{"compound": "CsBiMgSe₃ (cesium bismuth magnesium selenide)", "space_group": "Cmcm, orthorhombic", "method": "r2SCANh", "theoretical minimum direct energy gap [eV]": 1.79, "theoretical SOC-corrected band gap [eV]": 1.18, "density [g/cm3]": 5.08, "formation energy ΔEcp relative to the most competing phases [meV atom⁻¹]": 21}
{"compound": "sodium trititanate", "space_group": "P2₁/m, monoclinic", "system": "neutral V_{O} center, O-rich growth conditions", "method": "r2SCAN", "E_form [eV]": 5.69}
{"compound": "Ca₂MnF₆ (calcium manganese fluoride)", "space_group": "P4₂/mnm, tetragonal", "system": "(103) slab", "method": "r2SCAN+U", "E_surf [J m⁻²]": 0.62}
{"compound": "Ba₃Ir₄In₄ intermetallic", "space_group": "I4̄3m, cubic", "system": "compare: mixture", "method": "PBEsol against the same mixture relaxed again", "energy above the competing phase assemblage at the GGA-PBEsol level [meV atom⁻¹]": 20}
{"compound": "Au", "space_group": "Im-3m", "experiment": "Au (Fm-3m): volume = 16.88 Å³/atom (293 K, diffraction)", "method": "r2SCAN", "volume per atom [Å³ per atom]": 17.6}
{"compound": "Cr₂TiO₅ (chromium titanium oxide)", "space_group": "Cmcm, orthorhombic", "method": "HSE06", "E_f [eV atom⁻¹]": -2.64}
{"compound": "La₃InTe₆ (lanthanum indium telluride)", "space_group": "Cmc2₁, orthorhombic", "method": "HSE06", "theoretical minimum direct energy gap [eV]": 1.70, "theoretical SOC-corrected band gap [eV]": 1.35}
{"compound": "AgInS2", "space_group": "P-4m2", "experiment": "AgInS2 (chalcopyrite, I-42d): band gap = 1.87 eV (direct)", "method": "HSE06", "theoretical band gap [eV]": 1.31}